Calculated properties

Within GGA-PBEsol, Re7B3 [P63mc] is found to have a theoretical band gap of 0.00 eV. Measurements on it find a band gap of 0 eV (a metal, no gap).
NiBe5B [P4/mmm] was studied in r2SCAN meta-GGA, where its theoretical band gap equals 0.00 eV.
KAsTeO6 [Imma] (non-spin-polarized) was studied in r2SCAN+rVV10, where its volume equals 12.8 Å³ per atom.
Sr2Pd2Sb [C2/c] was studied in r2SCAN+rVV10, where its density equals 6.86 g/cm³, its energy above competing phases equals 55 meV/atom, its cohesive energy equals 3.98 eV/atom and its states at Fermi level equals 0.41 per eV per atom.
quartz (silica) [P3221] was studied in GGA-PBE, where its volume equals 13.4 Å³ per atom. In experiments on it, the volume is 12.62 Å³/atom (diffraction).
Within r2SCAN meta-GGA, NiInGaS4 [P3m1] is found to have a formation energy of -0.68 eV per atom.
Within r2SCAN meta-GGA, RbTlCl2 [Fd-3m] is found to have a formation energy of -1.70 eV per atom.
Within r2SCAN meta-GGA, half-Heusler HfCoSb [F-43m] is found to have a magnetic moment of 0.00 μB per atom.
CaMgP2Se6 [Pc] was studied in a learned potential, quasi-harmonic to first order, on a structure that the potential relaxed and DFT didn't, where its mean linear thermal expansion at 300 K by a learned potential equals 16.7 10⁻⁶/K, its mean linear thermal expansion from 300 to 1000 K by a learned potential equals 17.2 10⁻⁶/K, its mean Grüneisen parameter at 300 K by a learned potential equals 1.20 and its thermal pressure coefficient at 300 K by a learned potential equals 1.92 MPa/K.
MgBH5 [P61] was studied in a learned potential, harmonic, on a structure that the potential relaxed and DFT didn't, where its lowest optical phonon at Γ (negative if imaginary) by a learned potential equals 45 cm⁻¹, its highest phonon at Γ without the LO shift by a learned potential equals 2460 cm⁻¹, its lowest phonon among the waves that double the cell (negative if imaginary) by a learned potential equals 14 cm⁻¹, its most imaginary phonon (negative, or 0 if there is none) by a learned potential equals 0 cm⁻¹, its top of the phonon spectrum by a learned potential equals 2463 cm⁻¹ and its mean phonon frequency by a learned potential equals 1025 cm⁻¹.
BaSr3Nb2Mo2O12 [P-4] was studied in r2SCAN+rVV10, where its largest atomic moment equals 1.33 μB, its magnetisation equals 0.00 T, its size of the spin polarisation at Fermi level equals 0.0 % and its lead of parallel spins over the best other order equals -181.2 meV per magnetic atom.
Within r2SCAN+D4, antimony trioxide (Sb2O3) [R3m] is found to have a formation energy of -1.28 eV per atom. Experimentally, Sb2O3 (phase not stated) has a formation enthalpy of -165.4 kcal/mol (291 K).
SnP2Se6 [R3] was studied in GW (G0W0 from r2SCAN), where its theoretical band gap equals 1.51 eV.
Within GGA-PBE, AgTe [Pbca] is found to have a volume of 28.2 Å³ per atom. As measured, AgTe (Pnma) has a volume of 25.74 Å³/atom (diffraction).
cesium tin chloride (CsSnCl3) [P213] was studied in GGA-PBE, where its volume equals 42.9 Å³ per atom. As measured, CsSnCl3 (Pm-3m) has a volume of 33.35 Å³/atom (diffraction).
Within the Bethe-Salpeter equation (on r2SCAN's bands), cesium cadmium bromide (CsCdBr3) [Pnma] is found to have a binding energy of the lowest singlet exciton by the Bethe-Salpeter equation of 0.579 eV.
Within HSE06 hybrid DFT, NaCuS [P63/mmc] is found to have a volume of 18.0 Å³ per atom.
Within r2SCAN meta-GGA, LiMn2AgN [P4/mmm] is found to have a formation energy of -0.38 eV per atom.
Within r2SCAN+rVV10, SrBi2O4 [C2/m] is found to have a magnetic moment of 0.00 μB per atom.
PmO(NO3) [Pmmn] was studied in HSE06 hybrid DFT (remark: 4f levels left out), where its theoretical band gap equals 3.94 eV.
TlCa2TaO6 [P21/c] (gap: HSE06, wavelength: 589, thickness: 500) was studied in an independent-particle absorption spectrum (r2SCAN+rVV10, shifted to HSE06's gap), where its theoretical height of the onset of absorption above the band gap equals 0.45 eV, its spread of the onset of absorption between polarisations equals 0.01 eV, its absorption coefficient at 589 nm equals 0.00 per μm, its limiting solar efficiency of a film 500 nm thick equals 0.0 %, its refractive index at 589 nm equals 2.16 and its birefringence at 589 nm equals 0.038.
Within r2SCAN+U, Sr3Co2RhO9 [Cm] is found to have a formation energy of -1.93 eV per atom.
Within r2SCAN meta-GGA, CaLuRu2B4 [Pmc21] is found to have a formation energy of -0.51 eV per atom.
Within r2SCAN+U, MnRu2O4 [I41md] (remark: the magnetic order is undecided) is found to have a magnetic moment of 0.00 μB per atom.
Within GGA-PBE, CaCuP [P63/mmc] is found to have a density of 4.00 g/cm³, an energy above competing phases of -127 meV/atom, a cohesive energy of 3.85 eV/atom and a states at Fermi level of 0.08 per eV per atom.
Within r2SCAN+rVV10, LaCuCdAs2 [P3m1] is found to have a volume of 22.9 Å³ per atom.
Ni12Si7 [R-3m] was studied in GGA-PBE, where its theoretical band gap equals 0.00 eV.
Within r2SCAN meta-GGA, lithium orthotitanate (Li4TiO4) [I41/a] is found to have a magnetic moment of 0.00 μB per atom.
manganese tetraboride (MnB4) [Pnnm] was studied in r2SCAN meta-GGA, where its largest atomic moment equals 0.74 μB, its magnetisation equals 0.00 T, its size of the spin polarisation at Fermi level equals 0.0 % and its lead of parallel spins over the best other order equals -15 meV per magnetic atom.
HfBe2C2 [P-3m1] was studied in r2SCAN meta-GGA, where its volume equals 9.2 Å³ per atom.
Within r2SCAN meta-GGA, Rb2AlF5 [P4/mmm] is found to have a density of 3.37 g/cm³, an energy above competing phases of -13 meV/atom and a cohesive energy of 4.70 eV/atom.
copper(II) chloride (CuCl2) [C2/c] was studied in r2SCAN+D4, where its formation energy equals -0.74 eV per atom. Measurements on CuCl2 (C2/m) find a formation enthalpy of -220.1 kJ/mol (298 K).